When monoclinic WAl4 (Cm) is calculated with B3LYP, the E_form is -0.27 eV/atom.
When orthorhombic caesium tin iodide (Pnma) is calculated with PBE0 (remark: it relaxed far from the starting structure), the computed E_g^dir is 1.82 eV.
We ran BLYP on type-I clathrate Ba4Au3Ge20 and found that its a is 11.246 Å. Experimentally, it has a = 10.799 Å (diffraction).
When C15 TaCo2 (Fd-3m) is calculated with revTPSS, the a is 6.641 Å. In the lab, it shows a = 6.761 Å (C15, 298 K).
When ZnSc2S4 thiospinel (based on the r2SCAN crystal structure) is calculated with G₀W₀@r2SCAN, the computed E_g^dir is 2.07 eV. Measurements on it find an optical gap of 2.1 eV (at 300 K, by optical measurement).
We ran HSE06+D3 on monoclinic cerium orthophosphate (P21/c) and found that its E_form is -3.25 eV/atom. When it is measured, the formation enthalpy is -1964 kJ/mol (powder, 298 K, oxide melt solution calorimetry).
When MnAl2O4 spinel (Fd-3m) is calculated with vdW-DF2, the E_form is -2.90 eV/atom. In the lab, it shows a formation enthalpy of -2104.6 kJ/mol (298 K).
When Tl2CeP2S7 (P21/c) is calculated with HSEsol, the spin moment of cerium is 0.98 μB.
We ran vdW-DF2 on rhombohedral NaYbS2 (R-3m) and found that its spin moment of ytterbium is 0.52 μB.
When perovskite neodymium gallium oxide is calculated with r2SCAN (remark: the highest of several in any direction), the Γ-point LO phonon wavenumber is 654 cm⁻¹.
We ran HSE06+D3 on cubic Ca4Al6WO16 (I-43m) (remark: D3 may have made this false) and found that its E_form is -3.04 eV/atom.
We ran optB86b-vdW on hexagonal chromium gallium carbide (P63/mmc) and found that its average volume per atom is 11.0 Å3/atom.
We ran PBEsol, at 300 K with vibrations, on the crystal relaxed again in that on nickel and found that its average volume per atom is 10.5 Å3/atom. Experimentally, it has a volume of 10.94 Å³/atom (293 K, diffraction).
We ran PET-OMATPES (a learned potential that was trained on r2SCAN), at its own relaxed structure and not DFT's on tetragonal Zr2Ag (I4/mmm) and found that its E_form is -0.12 eV/atom.
When monoclinic disodium trititanate (P21/m) is calculated with rVV10, the E_form is -2.95 eV/atom. Experimentally, it has a formation enthalpy of -3482 kJ/mol (298 K, Kubaschewski's thermochemical tables).
We ran HSE06 on cubic strontium difluoride and found that its static dielectric constant is 7.2. In experiments on SrF2 (Fm-3m), the static permittivity is 6.45 (single crystal, 300 K, at 8.5 GHz).